Formula	Symmetry	Case	measured	Theory	Remark	Result
Ca3Au4Ge2	C2/m, monoclinic	(001) slab, thickness t = 15.9 Å	-	PBEsol	-	density of states within about 0.2 eV of the Fermi level 0.447 states/eV per atom
RbZn4As3	P4/mmm	neutral As vacancy (8-fold site), 32-atom cell	-	r²SCAN	doubtful	net spin moment of the cell 0.480 μB; largest spin moment on one atom 0.016 μB
KAuC2	P4/mmm, tetragonal	neutral gold monovacancy (V_Au), simulation box of 32 atoms	-	r²SCAN	doubtful: the moment doesn't fit the electron count, so bands are partly filled on this k-mesh	net spin moment of the cell 0.785 μB; largest spin moment on one atom 0.130 μB
chalcopyrite silver aluminium telluride	-	substitutional cadmium on the silver site (Cd_Ag), substitution level 1/8	undoped AgAlTe2 (I-42d): band gap 2.35 eV	PBEsol	-	calculated widest gap near the Fermi level 0.968 eV; calculated gap between filled and empty levels 0.000 eV
InAl4As3Sb2	Imm2, orthorhombic	(010) slab, thickness t = 8.4 Å	-	HSE12s	-	calculated smallest direct gap 1.753 eV
Ge3Si3N8	P-6, hexagonal	substitutional carbon on the germanium site (C_Ge), substitution level 1/6	-	PBEsol	-	median energy of the optical transitions 8.851 eV
Ge6SnTe8	R-3, rhombohedral	two-dimensional crystal, number of layers: 1	-	LDA	doubtful: it includes the strain energy of another functional's geometry	energy of formation 0.10 eV per atom
MgAgInSe3	Cm	(010) surface, 8.5 Å film	-	HSE06	-	electron affinity 3.97 eV
Mo4Al3	I4/mmm, tetragonal	substitutional iron on the molybdenum site (Fe_Mo) (next to 6 Al and 8 Mo), substitution level 1/20	-	r2SCAN+rVV10	-	density of states within about 0.4 eV of the Fermi level 0.526 states/eV per atom
rock-salt CrN	Fm-3m	F substituting for N, 1 in 16	-	r²SCAN	not the ground state; doubtful	substitution energy -1.18 eV
Mg2SiO4 (magnesium orthosilicate)	Cmc2_1, orthorhombic	substitutional arsenic on the silicon site (As_Si), substitution level 1/6	-	r²SCAN	-	net spin moment of the cell 1 μB; largest spin moment on one atom 0.210 μB
CaMnSb2	P4/nmm	(100) surface, 6.4 Å film	-	PBEsol	not the ground state	mean distance to the nearest neighbour 2.811 Å; distance between the film's outermost nuclei 4.559 Å; shortest distance between two atoms 2.519 Å
NiAl5	P4/mmm, tetragonal	(110) slab, thickness t = 9.9 Å	-	r²SCAN	-	mean distance to the nearest neighbour 2.610 Å; distance between the film's outermost nuclei 8.082 Å; shortest distance between two atoms 2.366 Å
Pb3Sn2SeTe4	I4/mmm, tetragonal	(110) slab, thickness t = 9.5 Å	-	optB88-vdW	-	electron affinity 4.00 eV
Ni3ZnC	Pm-3m	Cu substituting for Zn, 1 in 8	-	r²SCAN	-	lattice constant a 3.731 Å; mean distance from the doped site to its 12 nearest neighbours 2.719 Å; change in volume per atom -0.059 %
Ti2SbTe2	R-3m, rhombohedral	two-dimensional crystal, number of layers: 1	-	rVV10	-	energy of formation -0.40 eV per atom